DFT results

According to r2SCAN meta-GGA, Y₄InSe₃ (yttrium indium selenide) [#166] has a mean atomic volume of 25.3 Å³/atom.
At the r2SCAN+D4 level, Ti₃Se₂S₄ [#156] shows a magnetic moment of 0.00 Bohr magnetons per atom.
At the Boltzmann equation in PET-OMat, on a structure that the potential relaxed and DFT didn't, with Li's mass set to 63.5 level, LiMnVO₄ (lithium manganese vanadium oxide) [#63] (temperature: 300, mass of: Li, mass: 63.5) shows an average κL at 300 K (MLIP, BTE, one element's mass modified) of 2.81 W/m·K, a largest eigenvalue of the κl tensor at 300 K (Peierls–Boltzmann equation, machine-learned force field, mass of one species rescaled) of 3.27 W/m·K, a lattice thermal conductivity along the least conductive direction at 300 K (BTE, machine-learned potential, atomic mass of one element changed) of 2.10 W/m·K, a lattice thermal conductivity anisotropy ratio κ_max/κ_min at 300 K (BTE, machine-learned potential, one element's mass changed) of 1.56, an average isotopically pure lattice thermal conductivity at 300 K (BTE, machine-learning potential, atomic mass of one element changed) of 2.85 W/m·K and a mean frequency-normalised phonon broadening at 300 K from Boltzmann transport using an ML force field with one element's atomic mass artificially changed of 5.38 %.
According to r2SCAN+U, the (001) surface plane of GaNbI₈ (gallium niobium iodide) [#12] has a surface energy per unit area of 0.04 J/m^2.
At the r2SCAN meta-GGA level, Co₃Ni intermetallic [#221] shows an intermediate principal plasma energy normalized to the largest of 1, a solar absorption efficiency of a flat surface of 29 %, a T_vis (daylight, 10 nm thick film) of 24 %, a localized surface plasmon resonance quality factor −ε1/ε2 at 633 nm of 0.56, a 633 nm reflectivity of 64 % and an absolute reflectance anisotropy between polarizations at 633 nm of 0 points.
According to Boltzmann equation in r2SCAN, Al4GeO8 [C2/m] has a wave-like tunneling fraction of the lattice thermal conductivity at 300 K from the Boltzmann transport equation with r2SCAN of 1.81 %, a κL,max/κL,min at 300 K (r2SCAN, BTE) of 2.54, a κ_lat along the lowest-conductivity axis (T = 300 K, BTE, r²SCAN) of 16.26 W/m·K, an average relative linewidth ⟨Γ/ω⟩ at 300 K from the r2SCAN phonon Boltzmann equation of 0.83 %, a r2SCAN BTE lattice thermal conductivity at 300 K, averaged over x, y and z of 26.93 W/m·K and a r²SCAN κl,avg at T = 300 K and grain size d = 20 nm of 9.46 W/m·K.
According to r2SCAN meta-GGA, Sr3Ga2O6 [I4/mmm] has a mean atomic volume of 13.6 Å³/atom.
At the r2SCAN meta-GGA level, AlGaAsP [#160] shows a mean atomic volume of 21.6 Å³/atom.
At the r2SCAN meta-GGA level, the (0001) surface plane of BaGeTeO₆ [#149] shows a surface energy per unit area of 0.94 J/m^2.
According to r2SCAN+rVV10, Reuss's bound at 300 K, BeTe [F-43m] has a Reuss-averaged bulk modulus BR at 300 K (r2SCAN+vdW) of 58.7 GPa. Experimentally, BeTe (F-43m) has a bulk modulus of 66.8 GPa (zinc blende (B3), powder, 300 K).
According to r2SCAN meta-GGA, cobalt pentlandite (Co₉S₈) has a TDDFT absorption depth at 30.4 nm of 28.3 nm, a TDDFT absorption depth at 58.4 nm of 7.3 nm, a TD-DFT reflectivity R at λ = 30.4 nm of 0.67 % and a TD-DFT reflectivity R at λ = 58.4 nm of 23.0 %.
According to HSE06 hybrid DFT, AgGe₃Te₄ [#6] has a cutoff MFP giving half of the total lattice thermal conductivity at 300 K by the BTE with the HSE06 hybrid functional of 2.3 nm and a fraction of the scattering of heat-carrying phonons arising from four-phonon (4ph) processes in an HSE06 Boltzmann transport calculation at 300 K of 18.7 %.